Compound	Space group	Case	Method	Remark	Result	expt.
orthorhombic Ti3Pt3Ge2Si	Imm2	neutral Pt-on-Ge antisite, 36 atoms/cell	HSE06 hybrid DFT	doubtful: the moment doesn't fit the electron count, so bands are partly filled on this k-mesh	calculated largest spacing between adjacent energy levels near the Fermi level 0.840 eV; calculated gap between the highest occupied and lowest unoccupied levels 0.000 eV; M_tot per cell 1 μ_B; largest local spin magnetic moment μ_spin 0.192 μ_B	-
wolframite-type MgMoO4	-	-	DFT-LDA	-	hole effective mass (harmonic mean over directions) 2.790 m₀	-
triclinic CuAg3Nb4O12	P1	-	SevenNet-0 (machine-learned potential)	-	ΔH_f -1.8 eV/atom	-
triclinic Mg3ZnGa2P2N8	P1	-	DFT (PBEsol)	-	ΔH_f -0.8 eV/atom	-
ZrSn2S2Se4	C2/m	-	mTASK	-	calculated bandgap energy 1.1 eV	-
MnAu2Ga	Fm-3m	(110) surface, 6.7 Å film	DFT (PBEsol)	-	specific surface energy 1.0 J/m^2	-
tetragonal ScPd5Si	P4/mmm	substitutional In on the Si site, 1 in every 4 substituted	SevenNet-l3i5 (machine-learned potential)	-	substitutional energy 2.0 eV	-
tetragonal Y2TaNbSi2	P-4m2	neutral Nb self-interstitial, 24 atoms/cell	r2SCAN+SOC	-	electronic density of states near the Fermi level (within about 0.4 eV) 0.698 states/eV per atom	-
monoclinic GeC	P2/m	isolated sheet, number of layers: 2	HISS	-	calculated E_g (direct) 1.777 eV	-
monoclinic AsP5	Cm	isolated sheet, 1L	rev-vdW-DF2	-	hole effective mass (harmonic mean over directions) 0.226 m₀	-
tetragonal SrCr2As2	I4/mmm	neutral H interstitial, 25-atom cell, chemical potentials of the pure elements	vdW-DF-C09	not the ground state; doubtful: it includes the strain energy of another functional's geometry	E_form -0.1 eV	-
tetragonal FeCoNi	P4/mmm	-	r2SCAN meta-GGA	-	electronic density of states near the Fermi level (within about 0.2 eV) 0.763 states/eV per atom; spin polarization near the Fermi level -67.20 %; largest local spin magnetic moment μ_spin 2.853 μ_B	-
orthorhombic CsAuS	Cmcm	-	HSE06 hybrid DFT	-	calculated largest spacing between adjacent energy levels near the Fermi level 2.764 eV; calculated gap between the highest occupied and lowest unoccupied levels 2.764 eV	-
tetragonal BaSc4Al5	P4/mmm	(101) face, d_slab = 13.6 Å	HSE03	-	WF 3.2 eV	-
Cd3HgSe2Te2	Pm	neutral Se vacancy (next to 3 Cd and 1 Hg), 32-atom cell	r2SCAN meta-GGA	-	average outward breathing displacement of the defect's nearest neighbours -0.129 Å; greatest distance moved by any host atom 1.788 Å	-
tetragonal Y3Ru2Ni	P4/mmm	neutral Ru-on-Y antisite (8-fold site), 24 atoms/cell	HISS	-	electronic density of states near the Fermi level (within about 0.4 eV) 0.414 states/eV per atom; spin polarization near the Fermi level -13.26 %; M_tot per cell 4.596 μ_B; largest local spin magnetic moment μ_spin 2.085 μ_B	-
hexagonal YFe6Si6	P6/mmm	-	PBEsol+DMFT	-	highest long-lived on-site d-electron moment in the paramagnetic (PM) phase 0.918 μ_B; largest instantaneous d-shell magnetic moment 1.902 μ_B; quasiparticle mass renormalization 2.274	-
tetragonal KAcCl4	P4/mmm	substitutional Li on the K site, 1 in every 4 substituted	BEEF-vdW	doubtful: it includes the strain energy of another functional's geometry	substitutional energy 1.0 eV	-
Sr2MgRh4Ge3	C222	Al substituting for Ge (4-fold site), 1 in 9	PBEsol+DMFT	-	highest long-lived on-site d-electron moment in the paramagnetic (PM) phase 0.040 μ_B; largest instantaneous d-shell magnetic moment 1.158 μ_B	-
monoclinic SrSiF	C2/m	-	DFT-LDA	doubtful	hole effective mass (harmonic mean over directions) 1.070 m₀	-
triclinic Ni2SeTe2	P-1	(001) face, d_slab = 19.9 Å	HSE06 hybrid DFT	-	WF 4.9 eV	-
HfNi2As2	P-3m1	(11-20) surface, 3.9 Å film	r2SCAN meta-GGA	-	electronic density of states near the Fermi level (within about 0.2 eV) 0.636 states/eV per atom	-
tetragonal Mg2AgAlS4	I-42m	(100) face, d_slab = 8.5 Å	HSE06 hybrid DFT	-	E_vac − E_VBM 6.9 eV	-
monoclinic KP2BiS6	P21	-	r2SCAN meta-GGA	-	calculated largest spacing between adjacent energy levels near the Fermi level 2.528 eV; calculated gap between the highest occupied and lowest unoccupied levels 2.528 eV	band gap = 2.3 eV (powder, 295 K, UV-vis diffuse reflectance)